crystal, space group, system, method, remark, result, expt.
anatase-type SnO2, -, uniaxially strained by -1% along [110], PBEsol, without LO-TO splitting, highest-frequency Γ mode without LO–TO splitting 730 cm^-1, "unstrained SnO2 (rutile, P42/mnm): highest zone-centre phonon 779.5 cm⁻¹ (powder, 80 K, Raman spectroscopy)"
CoGe2 (cobalt germanide), "Cmce, no. 64", -, PBEsol, -, D(E) averaged from about 0.4 eV below to about 0.4 eV above EF 0.404 states/eV per atom, -